DFT results

Compound; Symmetry; Case; Functional; Volume per atom [Å^3/atom]; lab value
monoclinic ScGaS3; #11; -; HSE06+D3; 23.0; -
trigonal Si6Ge5C; #157; -; GFN1-xTB (tight binding); 20.5; -
tetragonal CuInTe2; #122; uniaxial [100] strain of -2%; PET-OMAD-S (machine-learned potential); 29.6; unstrained CuInTe2 (I-42d): volume = 29.33 Å³/atom (diffraction)
rhombohedral InGa2AlSb4; #160; -; HISS+SOC; 30.0; -
cubic Cu3AsS4; #215; +0.8% (001) biaxial strain; rMS-RPBEl; 18.8; unstrained Cu3AsS4 (Pmn21): volume = 18.46 Å³/atom (diffraction)
orthorhombic CaLaPt4; #71; -; HISS; 22.3; -
tetragonal CdHgZn2Se4; #111; -; HSE; 26.0; -
tetragonal BaPt2As; #122; at 1 GPa; GGA-PBEsol; 26.7; -
trigonal ordered AlP0.25Sb0.75; #156; -; r²SCAN; 27.1; -
rhombohedral KSnBr3; #161; -; PET-OMat-S (machine-learned potential); 39.4; -
tetragonal CdSe; #136; -; HSE; 30.5; CdSe (P63mc): volume = 28.05 Å³/atom (diffraction)
rhombohedral MgCd3S2Se2; #166; -; GGA-PBEsol; 20.4; -
hexagonal ScAgAl; #187; -; r²SCAN; 18.8; -
BaZnS2; R-3m; -; PET-OMat-S (machine-learned potential); 38.0; -
orthorhombic Li2GeSe3; #44; -; r²SCAN; 23.6; -
MgSc2In; P4/mmm; -; r²SCAN; 22.4; -
stannite Cu2CdGeS4; -; -; r²SCAN; 19.8; Cu2CdGeS4 (Pmn21): volume = 19.85 Å³/atom (diffraction)
trigonal ZrMo3CN3; #156; -; r²SCAN+SOC; 10.6; -
orthorhombic Ru2CuAl3; #65; -; HSE12s; 13.0; -
tetragonal ZrVC; #122; -; HSE12s; 13.6; -
trigonal MgHg5S2Te4; #156; -; vdW-DF2; 36.2; -
PdNi2Sn4; R-3m; at 16 GPa; r²SCAN; 17.1; -
tetragonal LuZnGa5; #123; -; r²SCAN+SOC; 18.3; -
trigonal Sn4Pb2SeTe5; #156; -; r²SCAN; 32.3; -